Simulation summary

formula, space group, case, experiment, method, remark, cell volume per atom [Å³ per atom]
silicon (Si), "Ia-3, no. 206", -, volume 18.26 Å³/atom (diffraction), r²SCAN+rVV10, -, 18.3
MgLi6Cl8, "Fm-3m, no. 225", -1.5% (110) biaxial strain, -, PET-OMAD-S (machine-learned potential), -, 17.2
GaInSSe, "P-3m1, no. 164", -, -, PET-MAD-S 1.6+D3(BJ) (machine-learned potential), -, 25.2
magnesium antimonide (Mg3Sb2), "Pn-3m, no. 224", -, Mg3Sb2 (P-3m1): volume 26.18 Å³/atom (diffraction), PBE+D3, -, 28.7
Al2RhTi, "I4/mmm, no. 139", -, -, SevenNet-0 (machine-learned potential), doubtful, 14.9
ordered Sn1.5Si1.5N4, "R3, no. 146", -, -, DFT (r2SCAN), -, 12.2
AlBP2, "P-4m2, no. 115", -, -, PET-OMAD-S (machine-learned potential), -, 15.7
Cu2CsBr3, "Cmcm, no. 63", external pressure of 2 GPa, Cu2CsBr3 (Cmcm) at ambient pressure: volume 29.52 Å³/atom (diffraction), PET-OMAD-S (machine-learned potential), -, 25.3
AlCuAs2P2, "C2, no. 5", -, -, PET-MAD-S 1.6 (machine-learned potential), -, 19.2
ordered CoGe0.25Si0.75, "R3, no. 146", -2.25% (0001) biaxial strain, -, DFT (PBEsol), -, 10.6
AlGa2PAs2, "I-4m2, no. 119", -, -, DFT (r2SCAN), -, 21.9
WNb3O8, "C2/m, no. 12", -1.5% uniaxial deformation along [010], -, SevenNet-0 (machine-learned potential), doubtful: it relaxed to a cell whose proportions differ from the given one's by over 8%, 12.4